| crystal | space group | system | theory | computed minimum direct energy gap [eV] | expt. |
|---|---|---|---|---|---|
| C10H6Al2F4N4 | C2/m | on the lattice of C10H6Ga2F4N4 | SCAN0 | 5.935 | - |
| CdPb2Se4Zn | Pm | - | LDA | 1.580 | - |
| In2O7Ti2 | C2/m | (001)-plane biaxial strain: +1% | B1WC | 4.583 | - |
| CuS2Sc | R-3m | - | TASK | 2.455 | CuS2Sc (P3m1): smallest direct gap 2.3 eV (optical absorption) |
| H6RhY | R-3m | - | HSE06 | 2.971 | - |
| Br6SbTlZn | P312 | - | DD-r2SCANH | 3.943 | - |
| MgS | P63mc | initial structure: P63mc | GW (G0W0@PBE) | 4.923 | - |
| ClH3Si | Cmc21 | at p = 1 GPa | DD-RSH-CAM | 8.818 | - |